Computed values

[r2SCAN] C26H20B2Cl2N4O4 (P-1): r2SCAN band gap without spin-orbit coupling = 1.30 eV
[r2SCAN] NaY2PaS6 (R3): r2SCAN band gap without spin-orbit coupling = 2.35 eV
[r2SCAN] Ta2Rh2InSb (I-42d): r2SCAN band gap without spin-orbit coupling = 0.92 eV
[r2SCAN] C4H3N5 (P21/c): r2SCAN band gap without spin-orbit coupling = 3.65 eV
[r2SCAN] Sn2ClF3 (P21/m): r2SCAN band gap without spin-orbit coupling = 3.39 eV
[r2SCAN] KSiBO4 (P31c): r2SCAN band gap without spin-orbit coupling = 6.09 eV
[r2SCAN] CaMg5Bi4 (P-3m1): r2SCAN band gap without spin-orbit coupling = 0.53 eV
[r2SCAN] Na2UMo2O10 (P212121): r2SCAN band gap without spin-orbit coupling = 2.66 eV
[r2SCAN] K3Pb2PaO6 (P-3m1): r2SCAN band gap without spin-orbit coupling = 3.14 eV
[r2SCAN] Ag2Ge3Br8 (C2/m): r2SCAN band gap without spin-orbit coupling = 2.18 eV
[r2SCAN] CsRbSnSe3 (C2/m): r2SCAN band gap without spin-orbit coupling = 2.17 eV
[r2SCAN] C14H17N5O (P-1): r2SCAN band gap without spin-orbit coupling = 2.43 eV
[r2SCAN] HgGaAlSe4 (I-4): r2SCAN band gap without spin-orbit coupling = 1.60 eV
[r2SCAN] C7H5Cl2NO (Cc): r2SCAN band gap without spin-orbit coupling = 3.86 eV
[r2SCAN] C40H26K2O8 (C2/c): r2SCAN band gap without spin-orbit coupling = 2.74 eV
[r2SCAN] CdBrCl (P3m1): r2SCAN band gap without spin-orbit coupling = 3.58 eV
[r2SCAN] Bi3SbO7 (C2221): r2SCAN band gap without spin-orbit coupling = 2.40 eV; vs experiment: Bi3SbO7 (P-1): band gap = 2.71 eV (powder, UV-vis diffuse reflectance)
[r2SCAN] Bi10Mo3O24 (C2): r2SCAN band gap without spin-orbit coupling = 3.04 eV
[r2SCAN] Sr5As3F (I4/mcm): r2SCAN band gap without spin-orbit coupling = 1.32 eV
[r2SCAN] tetragonal Rb2TeBr6: r2SCAN band gap without spin-orbit coupling = 2.15 eV; vs experiment: Rb2TeBr6 (Fm-3m): optical gap = 2.07 eV (powder, UV-visible absorption edge)
[r2SCAN] TaAsO4 (C2/m): r2SCAN band gap without spin-orbit coupling = 3.79 eV
[r2SCAN] Sc6UO12 (R-3): r2SCAN band gap without spin-orbit coupling = 2.31 eV
[r2SCAN] Ba2TiOF6 (Cc): r2SCAN band gap without spin-orbit coupling = 4.45 eV
[r2SCAN] BiSc2NbO8 (Cmmm): r2SCAN band gap without spin-orbit coupling = 0.88 eV